First-principles data

At the PBE+U level, AgCr$_7$O$_{12}$ [Im-3] shows a lattice constant a of 7.465 Å.
When KSbS2 (C2/c) is measured, the band gap is 1.67 eV (polycrystal, 300 K, database entry flagged as not calculated). According to GW (G0W0 from PBE), KSbS$_2$ [R-3m] has a theoretical band gap of 1.56 eV.
At the DFT (PBEsol) level, Al$_2$Nb$_3$Ti$_3$C$_4$ [P-3m1] (+2% biaxial strain in the (0001) plane) shows a lattice constant a of 3.145 Å, a lattice constant c of 18.36 Å, a density of 5.536 g/cm³, a mean distance to the nearest neighbour of 2.261 Å, a shortest distance from Ti to its first shell of neighbours of 2.094 Å and a longest distance from Ti to its first shell of neighbours of 2.202 Å.
According to PET-MAD-S 1.6+D3(BJ) (machine-learned potential), Zn$_4$SeTe$_3$ [R3m] has a lowest optical phonon at the zone centre (negative if imaginary) of 36.83 cm⁻¹.
At the MACE-MPA-0 (machine-learned potential) level, Ti$_2$NaO$_3$ [P-3m1] (-1.2% uniaxial strain along [11-20]) shows an energy relative to the unstrained cell of 0.628 meV/atom and a uniaxial stress, positive in tension of -1.571 GPa.
According to DFT (PBE), ZnMg$_3$S$_4$ [Pm-3m] (on the lattice of Mg3ZnSe4) (remark: without LO-TO splitting) has a highest zone-center phonon frequency of 217 cm⁻¹.
At the PET-OMat-S (machine-learned potential) level, AgW$_3$ [P2/m] shows a shear modulus (Hill average) of 67.13 GPa, a Young's modulus (Hill average) of 183.4 GPa, a Poisson's ratio (Hill average) of 0.366, a longitudinal speed of sound in a polycrystal of 4.367 km/s, a transverse speed of sound in a polycrystal of 2.007 km/s and an elastic Debye temperature of 264.9 K.
At the DFT (PBEsol) level, hcp copper [P6$_3$/mmc] (+3% biaxial strain in the (11-20) plane) shows a lowest optical phonon at the zone centre (negative if imaginary) of 89.02 cm⁻¹.
According to DFT (PBE), Ba2ZrRuO6 [P4/mmm] (remark: doubtful) has a net magnetic moment of 0.21 μB per atom.
According to DFT (PBE), LuGaYN3 [Imm2] (at 6 GPa) has a lattice constant a of 3.263 Å, a lattice constant b of 4.734 Å, a lattice constant c of 9.649 Å, a density of 8.371 g/cm³, a mean distance to the nearest neighbour of 2.244 Å and a shortest distance from Y to its first shell of neighbours of 2.303 Å.
At the DFT (PBEsol) level, Ni$_2$FeMn [Pmm2] (-3.6% uniaxial strain along [100]) (remark: doubtful) shows a volume of 10.4 Å³ per atom.
According to DFT (PBE), cerium oxytelluride [I4/mmm] (remark: doubtful) has a density of states within about 0.2 eV of the Fermi level of 2.314 states/eV per atom.
At the DFT (PBE) level, Pt$_3$Ti$_3$Ge$_2$Si [I-4m2] (+3% biaxial strain in the (001) plane) shows a strain normal to the (001) plane of -3.410 %.
As measured, unstrained GaBO3 (R-3c) has a volume of 8.53 Å³/atom (100 K, diffraction). According to DFT (PBEsol), calcite-type gallium borate (+3% biaxial strain in the (0001) plane) has a volume of 8.9 Å³ per atom.
At the MACE-MPA-0 (machine-learned potential) level, PbSi$_5$C$_5$Sn [P3m1] (remark: without LO-TO splitting) shows a highest zone-center phonon frequency of 785 cm⁻¹.
At the PET-MAD-S 1.6 (machine-learned potential) level, PdPt$_7$GeSi$_7$ [Pm] (+1% biaxial strain in the (001) plane) shows a volume of 15.4 Å³ per atom.
At the DFT (PBE) level, Mg3ZnO4 [Cmmm] (-1.6% uniaxial strain along [010]) shows a volume of 9.7 Å³ per atom.
According to PBE+U, Mg2RuMnO6 [P21/c] has a formation energy of -2.20 eV per atom.
At the vdW-DF-cx level, Ti$_2$La$_3$N$_3$O$_4$ [I-4m2] shows a mean electron effective mass of 0.43 electron masses.
According to PET-MAD-S 1.6 (machine-learned potential), anhydrite (calcium sulfate) (-3% biaxial strain in the (010) plane) has an energy relative to the unstrained cell of 11.83 meV/atom and a mean in-plane stress, positive in tension of -5.299 GPa.
At the r2SCAN+rVV10 level, Th$_2$N$_2$BrCl [P2$_1$/m] (+3% biaxial strain in the (001) plane, other dimensions held) shows an energy relative to the unstrained cell of 18.73 meV/atom and a mean in-plane stress, positive in tension of 4.546 GPa.
At the DFT (PBE) level, SnSi$_2$ [P-3m1] shows a density of states within about 0.2 eV of the Fermi level of 0.301 states/eV per atom.
At the MACE-MPA-0 (machine-learned potential) level, HfTiTaN3 [P-3m1] (P-3m1 order with 33% unlike pairs) shows a transverse speed of sound in a polycrystal of 3.056 km/s and an elastic Debye temperature of 463.1 K.
At the r2SCAN meta-GGA level, Pb$_2$Si [Imm2] shows a density of states within about 0.2 eV of the Fermi level of 0.168 states/eV per atom.
At the HSE06@PBE level, PbIBr [P4/nmm] shows a theoretical smallest direct gap of 2.583 eV.
According to PET-OMat-S (machine-learned potential), Al$_6$NiCo$_2$Ru$_3$ [Cmmm] has a formation energy of -0.63 eV per atom.
At the DFT (PBEsol) level, HfZrPbBaO$_6$ [Pmm2] shows a hole mass (harmonic mean over directions) of 0.617 m_e.
At the PET-OMat-S (machine-learned potential) level, AuCuNiSn [F-43m] shows a volume of 15.8 Å³ per atom.
According to DFT (PBE), PtIr [C2/m] (at 6 GPa) has a longest distance from Pt to its first shell of neighbours of 2.790 Å and a change in volume of -1.923 %.
According to GW (G0W0 from PBE), AlGaScN$_3$ [I4mm] (-3% biaxial strain in the (001) plane) has a theoretical smallest direct gap of 1.757 eV.
According to PET-OMat-S (machine-learned potential), Al$_6$NbTi [Cmmm] (-0.5% uniaxial strain along [100]) has an energy relative to the unstrained cell of 0.310 meV/atom and a uniaxial stress, positive in tension of -1.256 GPa.
According to DFT (PBEsol), M'-yttrium tantalate [P2/c] has an energy relative to the P-4m2 structure of -201.5 meV/atom.